compound & space group & method & atomic volume [Å³ per atom] & experiment \\
\hline
Cs1 S8 Tl2 U3 & Cm & r²SCAN+rVV10 & 32.2 & - \\
Ba1 Bi2 Cd1 Mg1 & P3m1 & r²SCAN+rVV10 & 33.8 & - \\
C1 Fe1 Ni1 Y2 & P4/mmm & r²SCAN & 17.6 & - \\
K2RaPb4 & C2/c & r²SCAN & 39.4 & - \\
Ca2 La1 O6 Ta1 & C2/m & r²SCAN & 14.3 & - \\
S2 Ti1 & R$\bar{3}$m & r²SCAN+rVV10 & 21.2 & S2 Ti1 (C2/m): volume 39.12 Å³/atom (diffraction) \\
CsPr2Ag3Te5 & Cmcm & r²SCAN+rVV10 & 32.2 & volume 32.10 Å³/atom (293 K, diffraction) \\
Ge2 La2 Mg1 & P4/mbm & r²SCAN & 26.1 & - \\
As2 Cu1 O8 Sr2 & C2/m & r²SCAN+U & 15.4 & - \\
Ca1 Hf1 O8 P2 & C2/m & r²SCAN & 13.1 & - \\
As1 Ni1 Pd1 & Pnma & r²SCAN & 14.1 & - \\
WFeP & P21/m & r²SCAN & 11.9 & - \\
K2 O2 Sn1 & P2$_1$2$_1$2$_1$ & r²SCAN & 21.8 & - \\
Br5 Ge1 K2 Tl1 & Cmc2$_1$ & r²SCAN+rVV10 & 32.4 & - \\
TiMnCo2Pt2Al2 & P-4m2 & r²SCAN & 13.7 & - \\
Ga1 Ge4 Ni2 Y4 & C2/m & r²SCAN & 19.3 & - \\
C$_7$H$_{11}$N$_3$O$_3$ & P$\bar{1}$ & r²SCAN+rVV10 & 8.7 & volume 8.89 Å³/atom (90 K, diffraction) \\
Sr4SbAs & P4/mmm & r²SCAN+rVV10 & 36.4 & - \\
Fe1 Li1 O6 Sm2 & R$\bar{3}$ & r²SCAN+U & 10.7 & - \\
Co1 Li2 O4 Sr1 & I$\bar{4}$2m & r²SCAN+U & 11.8 & - \\
C$_{12}$H$_{18}$Br$_4$ & Cc & r²SCAN+rVV10 & 10.7 & - \\
Al12 In1 Mg16 & I$\bar{4}$3m & r²SCAN & 19.9 & - \\
Tl3AcPu2Se6 & C2/m & r²SCAN+rVV10 & 31.2 & - \\
Pd3 Zn10 & Cm & r²SCAN & 14.2 & - \\